## Sn2PAs (R3m)
PBEsol results
elastic constant C44: -3.83 GPa

## TiZnN2 (I-42d)
PET-OMat-S (machine-learned potential) results
elastic constant C44: 76.92 GPa
Poisson's ratio (Hill average): 0.334
longitudinal speed of sound in a polycrystal: 6.910 km/s
transverse speed of sound in a polycrystal: 3.451 km/s
elastic Debye temperature: 499.4 K

## Al2Ru (I4/mmm)
PBEsol results
elastic constant C44: 172.8 GPa
Poisson's ratio (Hill average): 0.213
longitudinal speed of sound in a polycrystal: 7.452 km/s
transverse speed of sound in a polycrystal: 4.500 km/s
elastic Debye temperature: 619.4 K
measured: Al2Ru (orthorhombic TiSi2 type, Fddd): Debye temperature 520 K (ceramic, from elastic constants, ultrasonic pulse echo)

## Au5Cd (P-62m)
PET-MAD-S 1.6 (machine-learned potential) results
elastic constant C44: 22.23 GPa
Poisson's ratio (Hill average): 0.399
longitudinal speed of sound in a polycrystal: 2.916 km/s
transverse speed of sound in a polycrystal: 1.196 km/s
elastic Debye temperature: 153.3 K

## CaRbSbBr6 (P312)
MACE-MPA-0+D3(BJ) (machine-learned potential) results
elastic constant C44: 5.47 GPa
Poisson's ratio (Hill average): 0.328
longitudinal speed of sound in a polycrystal: 2.272 km/s
transverse speed of sound in a polycrystal: 1.148 km/s
elastic Debye temperature: 113.9 K

## Cu2AlBa (R3m)
HSE06 results
elastic constant C44: -9.83 GPa

## LuBaB2O6 (R-3)
SevenNet-0 (machine-learned potential) results
elastic constant C44: 21.09 GPa
Poisson's ratio (Hill average): 0.337
longitudinal speed of sound in a polycrystal: 4.508 km/s
transverse speed of sound in a polycrystal: 2.235 km/s
elastic Debye temperature: 307.7 K

## Cs3BS3 (P63/m)
MACE-MPA-0 (machine-learned potential) results
elastic constant C44: 3.37 GPa
highest zone-centre vibration of the computed cell: 739.2 cm⁻¹
Poisson's ratio (Hill average): 0.257
longitudinal speed of sound in a polycrystal: 2.042 km/s
transverse speed of sound in a polycrystal: 1.168 km/s
elastic Debye temperature: 103.0 K

## Ni2PtTa (I4/mmm)
MACE-MPA-0 (machine-learned potential) results
elastic constant C44: 148.2 GPa
Poisson's ratio (Hill average): 0.308
longitudinal speed of sound in a polycrystal: 5.029 km/s
transverse speed of sound in a polycrystal: 2.651 km/s
elastic Debye temperature: 368.7 K

## ScPdNiIn (F-43m)
HSE06 results
elastic constant C44: 66.24 GPa
Poisson's ratio (Hill average): 0.334
longitudinal speed of sound in a polycrystal: 4.807 km/s
transverse speed of sound in a polycrystal: 2.401 km/s
elastic Debye temperature: 315.4 K

## ZnCuHfSc (P4mm)
PET-OMAD-S (machine-learned potential) results
elastic constant C44: 61.69 GPa
Poisson's ratio (Hill average): 0.319
longitudinal speed of sound in a polycrystal: 4.230 km/s
transverse speed of sound in a polycrystal: 2.183 km/s
elastic Debye temperature: 282.6 K

## Au6PdLi (I4/mmm)
PET-OMat-S (machine-learned potential) results
elastic constant C44: 28.42 GPa
Poisson's ratio (Hill average): 0.420
longitudinal speed of sound in a polycrystal: 3.023 km/s
transverse speed of sound in a polycrystal: 1.124 km/s
elastic Debye temperature: 147.6 K